crystal  space group  method  formation energy from the elements [eV/atom]  lab value
MgAl$_2$Si$_2$O$_8$  #2  r2SCAN+rVV10  -3.16  -
La$_5$Au$_2$  #15  r2SCAN  -0.52  -
InSb$_2$Te  #164  LDA  -0.10  -
HfCu2  I4/mmm  r2SCAN  -0.12  -
Sm3CuGeS7  P63  r2SCANh  -1.76  -
Li6ZnGe2  C2/m  r2SCAN  -0.34  -
Th$_3$OsPt$_2$  #62  r2SCAN  -0.99  -
Li$_4$Hg$_3$Pb  #123  r2SCAN+rVV10  -0.35  -
β-magnesium arsenide  -  r2SCAN  -0.77  Mg3As2 (phase not stated): formation enthalpy = -371.5 kJ/mol (298 K)
Mn2FeGe3  Cmmm  r2SCAN  -0.08  -
MnAs$_2$O$_6$  #162  r2SCAN  -1.53  -
Pu$_2$Ga$_3$Al  #194  r2SCAN  -0.53  -
Sc$_4$GeSe$_3$  #221  r2SCAN  -1.65  -
BaErCd$_4$  #191  r2SCAN  -0.38  -
Zr2Zn3Al  Pmm2  r2SCAN  -0.43  -
AlTa$_2$O$_6$  #65  r2SCANh  -3.08  -
Tl$_2$ZnSnS$_4$  #121  r2SCAN+rVV10  -0.60  -
SmPdAl  #62  r2SCAN  -0.89  -
Zr$_5$Sb$_3$O  #193  r2SCAN  -1.22  -
RhTe$_6$Br$_3$  #167  HSE06+D3  -0.36  -
Ra$_2$Y$_2$O$_5$  #55  r2SCAN  -3.27  -
pyrite-type rhodium dioxide  -  r2SCAN  -0.91  RhO2 (P42/mnm): formation enthalpy = -245 kJ/mol (extrapolated from measurements at 850 to 1,050 K, at 298 K, from a solid-state electrochemical cell's emf)
NaCdSbS$_3$  #15  r2SCAN+rVV10  -0.80  -
α-YDS  -  r2SCAN  -3.48  -